Computed values

r²SCAN gives InAl3P2Sb2 (Amm2) an electron effective mass m* of 0.19 m_0. r²SCAN predicts that w-BN (P63mc) has a lowest optical phonon frequency at Γ (imaginary shown as negative) of 485.8 cm^-1, an isotropic average of the lattice thermal conductivity tensor at 300 K of 659.7 W/m-K, a 300 K lattice thermal conductivity (LTC) transverse to the c axis of 676.7 W/m-K, a κ_L,c(300 K) of 625.8 W/m-K and an average lattice thermal conductivity of the isotopically pure crystal at 300 K of 1305 W/m-K. Experiment gives BN (P63/mmc) a thermal conductivity of 390 W/(m K) (polycrystal, in the basal plane, 295 K, steady state). Experiment gives BN (hexagonal, P63/mmc) a thermal conductivity of 3 W/(m K) (along c, approximate value). Experiment gives BN (phase not stated) a thermal conductivity of 60 W/(m K) (ceramic, 298 to 373 K). SevenNet-l3i5+D3(BJ) (machine-learned potential) predicts that Cs4AuI2Cl (P2/m) has a B_0 of 11 GPa. PBEsol gives Ti5Pd (Cmmm) (+3% uniaxial strain along [100]) a mean atomic volume of 16 Å^3/atom. TM predicts that Ti2PtCuAl2 (P-6m2) has a D(E) averaged from about 0.2 eV below to about 0.2 eV above E_F of 0.842 states/eV per atom. HSE06 predicts that CsIrS2 (P-3m1) has a lowest optical phonon frequency at Γ (imaginary shown as negative) of 55.67 cm^-1. LDA gives In2GaF5 (I4mm) (+2% uniaxial strain along [110]) a mean atomic volume of 18 Å^3/atom. SevenNet-l3i5 (machine-learned potential) predicts that BaCaBO3F (P-6) has a mean atomic volume of 15 Å^3/atom. SevenNet-l3i5 (machine-learned potential) gives SrGaTaS5 (C2/c) a ΔH_f of -1.1 eV atom⁻¹. HSE12s gives Ti2FeIr2PdAl2 (P-4m2) (+2% biaxial strain in the (001) plane) a theoretical VBM–CBM gap of 0.0 eV. r²SCAN predicts that Sc4Au6LiCu (I4mm) has a ΔH_f of -0.8 eV atom⁻¹. PET-OMAD-S (machine-learned potential) predicts that HfIrRhSn (I-4m2) (remark: without LO-TO splitting) has a top zone-centre optical mode of 188 cm^-1. MACE-MPA-0 (machine-learned potential) predicts that Na2KPO4 (I-42m) (remark: without LO-TO splitting) has a top zone-centre optical mode of 940 cm^-1. r²SCAN predicts that In2GaAlN4 (P-42m) (-2% biaxial strain in the (001) plane) has a lattice parameter a of 4.597 angstrom, a c lattice constant of 4.870 angstrom, a mass per unit volume of 6.169 g cm⁻³, a nearest-neighbor distance averaged over all atoms of 1.968 angstrom, a shortest center-to-vertex distance in the Al coordination polyhedron of 1.901 angstrom and a longest Al–X distance (X = first-shell neighbor) of 1.901 angstrom. TPSS gives Hf2S3Se (Pm) (remark: doubtful: it includes the strain energy of another functional's geometry) a ΔH_f of -1.5 eV atom⁻¹. PBEsol predicts that AgAuInAlS2Se2 (C2) (remark: doubtful) has a ⟨ε_∞⟩ of 8.757 and a static refractive index n(0) averaged over directions of 2.959.